DFT results

Q: What does r²SCAN give for tetragonal Mg2Sc2Ag3Zn [#115]?
A: The phonon-induced electrical resistivity parallel to the basal plane at 300 K is 18.30 μΩ-cm, the c-axis ρ_e-ph at 300 K is 18.10 μΩ-cm, the λ is 0.353 and the electron MFP at 300 K is 7.043 nm.

Task: estimate the r²SCAN result for rhombohedral ZrAs [#160] (remark: doubtful).
Answer: phonon-induced electrical resistivity parallel to the basal plane at 300 K 45.06 μΩ-cm, c-axis ρ_e-ph at 300 K 92.21 μΩ-cm, λ 0.137 and electron MFP at 300 K 10.33 nm
Experimentally, ZrAs (P63/mmc) has a resistivity of 393 μΩ cm (powder, 300 K, four-lead).

Q: What does GGA-PBEsol give for tetragonal LaAuAl3 [#107]?
A: The phonon-induced electrical resistivity parallel to the basal plane at 300 K is 13.48 μΩ-cm, the c-axis ρ_e-ph at 300 K is 16.17 μΩ-cm, the λ is 0.208 and the electron MFP at 300 K is 16.75 nm.

Task: estimate the r²SCAN result for hexagonal Ni3InSi2 [#191].
Answer: phonon-induced electrical resistivity parallel to the basal plane at 300 K 27.13 μΩ-cm, c-axis ρ_e-ph at 300 K 9.684 μΩ-cm, λ 0.358 and electron MFP at 300 K 9.560 nm